Simulation summary

| Formula | Symmetry | System | measured | Method | Theoretical smallest direct gap [eV] |
|---|---|---|---|---|---|
| WSSe | R3m | - | WSSe (alloy, P63/mmc): optical gap 1.77 eV (1 layer, micro-photoluminescence peak) | LDA | 1.878 |
| Cd₂ZnSTe₂ | Imm2 | (010)-oriented surface, 8.6 Å film | - | PBE0@PBE | 2.534 |
| Al₂CO | Ima2 | (010)-oriented surface, 7.8 Å film | - | HSE06 | 1.498 |
| SnGeSeTe | Cm | (010)-oriented surface, 8.4 Å film | - | PBE | 0.741 |
| zinc-blende GaN | F4̄3m | (110)-oriented surface, 20.7 Å film | bulk GaN (zincblende, F-43m): band gap 3.23 eV (direct, modulated photoreflectance) | PBE | 1.651 |
| wurtzite AlSb | - | (112̄0)-oriented surface, 8.7 Å film | bulk AlSb (zincblende, F-43m): smallest direct gap 2.3 eV (295 K, critical point E0, electroreflectance) | HSE06@PBE | 1.944 |
| V2O5 | - | (010) film, about 12 Å thick, with Se for the outermost O | - | r²SCAN+rVV10 | 1.227 |
| wurtzite AlN | P6₃mc | (101̄0)-oriented surface, 8.1 Å film | bulk AlN (2H, P63mc): band gap 6.2 eV (300 K) | HSE06@PBE | 3.918 |